Simulation summary

full-Heusler YbNi2Sn by r2SCAN -> volume 16.3 Å³/atom; vs measured: volume = 16.04 Å³/atom (diffraction)
Sr2CuO2F2 (space group #139) by r2SCAN -> volume 14.3 Å³/atom
CaPtAu4 (space group #186) by r2SCAN -> volume 19.3 Å³/atom
dwornikite (NiSO4·H2O) by r²SCAN+U -> volume 9.6 Å³/atom; vs measured: volume = 9.53 Å³/atom (diffraction)
TiMn5Ga3Sn (space group #6) by r²SCAN+rVV10 -> volume 15.1 Å³/atom
Y3ZrIn4 (space group #229) by PBE -> volume 25.6 Å³/atom
P4S16 (space group #2) by r²SCAN+D3 -> volume 25.9 Å³/atom
SrPtSi (space group #198) by r2SCAN -> volume 23.0 Å³/atom
TlPaS3 (space group #62) by r²SCAN+rVV10 -> volume 27.1 Å³/atom
CsNaPd3Pb4 (space group P6/mmm) by r2SCAN -> volume 30.4 Å³/atom
bismuth(III) oxide (space group #62) by PBE -> volume 17.2 Å³/atom; vs measured: Bi2O3 (P-421c): volume = 16.88 Å³/atom (diffraction)
NaCdSb (space group P63/mmc) by HSEsol -> volume 27.7 Å³/atom
GaOI (space group #129) by r²SCAN+D4 -> volume 22.3 Å³/atom
Li4Co3CrO8 (space group P-3m1) by r²SCAN+U -> volume 8.2 Å³/atom
YOsCl (space group #129) by PBE -> volume 23.7 Å³/atom
ScIrSi (space group Pnma) by PBE -> volume 16.1 Å³/atom
NaTe4 (space group P-1) by r²SCAN+rVV10 -> volume 32.4 Å³/atom
Sc3Hg4C (space group #148) by r2SCAN -> volume 20.9 Å³/atom
AgBi2Se3Cl (space group #11) by r²SCAN+rVV10 -> volume 25.4 Å³/atom; vs measured: volume = 25.25 Å³/atom (diffraction)
BaSb (space group C2/m) by r2SCAN -> volume 40.3 Å³/atom
Ag2ReI2Cl4 (space group I4/mmm) by r²SCAN+rVV10 -> volume 27.1 Å³/atom
Ag2HfTe3 (space group C2/m) by r²SCAN+rVV10 -> volume 27.5 Å³/atom
Ba4Zr3TiO12 (space group #38) by HSE06 -> volume 14.4 Å³/atom
β2-Na2ThF6 by PBE0 -> volume 13.4 Å³/atom
CaCoFe2O6 (space group #5) by r2SCAN -> volume 12.0 Å³/atom
fcc strontium by r2SCAN -> volume 57.2 Å³/atom; vs measured: volume = 56.32 Å³/atom (diffraction)
rutile-type iridium oxide by r2SCAN -> volume 10.6 Å³/atom; vs measured: volume = 10.68 Å³/atom (diffraction)
NaSrTiRuO6 (space group #12) by r²SCAN+rVV10 -> volume 11.5 Å³/atom
Tl2Se (space group P31m) by r²SCAN+rVV10 -> volume 30.8 Å³/atom
Zr5BSb3 (space group #193) by r2SCAN -> volume 20.1 Å³/atom
La2IrSi (space group P-3m1) by PBE -> volume 26.2 Å³/atom
bismuth copper oxysulfide (space group #129) by PBE -> volume 16.4 Å³/atom